Computed values

DFT-LDA run on Al3 As1 Sb2 Se3 Zn3 [Cm, no. 8] finished: heat of formation = -0.47 eV/atom
PBEsol+D3 run on CsRbKBi intermetallic [F-43m, no. 216], on the lattice of CsRbKSb finished: theoretical minimum direct energy gap = 0.801 eV
optB88-vdW run on At3 Br5 Hg4 [Cm, no. 8] finished: electron band mass = 0.32 mₑ
HISS run on barium bismuth tantalum oxide (Ba2BiTaO6) [R-3, no. 148], +2% biaxial strain in the (10-10) plane, other dimensions held (remark: doubtful: the cells may differ in a second way, such as a distortion that only some of them made, so their differences needn't come from the stated change) finished: theoretical energy gap = 4.15 eV [measured: Ba2BiTaO6 (R-3): band gap = 3.2 eV (film, 40 nm, optical absorption)]
r²SCAN run on Ag2 S4 Si1 Sr1 [I222, no. 23] (remark: without LO-TO splitting) finished: highest optical phonon frequency at Γ = 512 cm-1
r²SCAN run on Rb2ZnSnTe4 [I-42m], on the lattice of Rb2ZnGeTe4 finished: frequency of the lowest Γ-point optical mode (negative values denote imaginary frequencies) = 47.80 cm-1
r²SCAN run on lanthanum copper carbide (La2CuC) [Immm, no. 71], on the lattice of La2RuC finished: EPC constant λ = 0.422, electronic mean free path at room temperature = 6.359 nm
PET-OMAD-S (machine-learned potential) run on Tl2SBr5Cl [I4mm] finished: volume = 27.7 Å3/atom
GGA-PBEsol run on palladium nickel fluoride (PdNiF6) [R-3, no. 148], +2.25% shear strain between [0001] and [11-20] finished: magnetic moment = 0.25 μB/atom [measured: unstrained PdNiF6 (LiSbF6 type, R-3): saturation moment per atom = 0.177 μB (4.2 K, magnetization vs 1/H)]
optB88-vdW run on Ca2NiP [Amm2] finished: near-Fermi-level density of states (DOS, window half-width ≈ 0.2 eV) = 0.677 states/eV per atom, average Fermi velocity = 2.482 10⁵ m/s, ħω_p (directional average) = 2.634 eV, directionally averaged resistivity–mean free path product = 22.49 10⁻¹⁶ Ω m²
HSE run on TaTiMo10 intermetallic [P-1, no. 2] finished: volume = 15.6 Å3/atom
SevenNet-l3i5 (machine-learned potential) run on tin iron germanide (SnFe3Ge2) [P6/mmm, no. 191], -1.5% uniaxial strain along [11-20], other dimensions held finished: frequency of the lowest Γ-point optical mode (negative values denote imaginary frequencies) = 46.03 cm-1